Simulation summary

Task: estimate the DFT-PBEsol result for the (1 1 1) facet of cubic PtIn2 in Fm-3m (14.7 Å thick layer) (remark: doubtful).
Answer: DOS within ~0.2 eV of E_F 0.387 states/eV per atom

Q: What does DFT (LDA) give for neutral Si on the Zr site in zircon-type ZrSiO4 (36-atom simulation cell, with respect to the elemental phases) (remark: doubtful)?
A: The defect formation energy is 6.77 eV.

As measured, bulk ZrO2 (monoclinic, P21/c) has a smallest direct gap of 5.3 eV (electron energy loss spectroscopy).
Q: What does DFT-PBE give for the (1 1 0) facet of anatase-type ZrO2 (7.1 Å thick layer)?
A: The calculated min. direct gap is 3.167 eV.

In experiments on LiNbO3 (R3c), the electron affinity is 1.5 eV.
Task: estimate the DFT-PBE result for the (11-20) facet of ferroelectric LiNbO3 (7.7 Å thick layer).
Answer: E_vac − E_CBM 4.36 eV

As measured, NiSi (Pnma) has a work function of 4.84 eV (approximate value).
Task: estimate the DFT-PBEsol result for the (001) surface of B20 NiSi in P213 (4.5 Å film).
Answer: WF 4.81 eV

Q: What does DFT (LDA) give for orthorhombic B5N2P3 in Imm2 (remark: doubtful: it includes the strain energy of another functional's geometry)?
A: The formation energy from the elements is -0.54 eV atom⁻¹.

Q: What does DFT-r2SCAN give for S substituting for N (next to 5 Nb and 1 Ta) in TaNb2N3 in Pmn21 (16.7% S)?
A: The DOS within ~0.4 eV of E_F is 0.188 states/eV per atom.

Q: What does WC give for a Zr-on-Ta substitution in hexagonal TaP in P-6m2 ((0001)-oriented, in-plane biaxial strain of -1.2%, 1 of 18 sites doped)?
A: The DOS within ~0.4 eV of E_F is 0.231 states/eV per atom.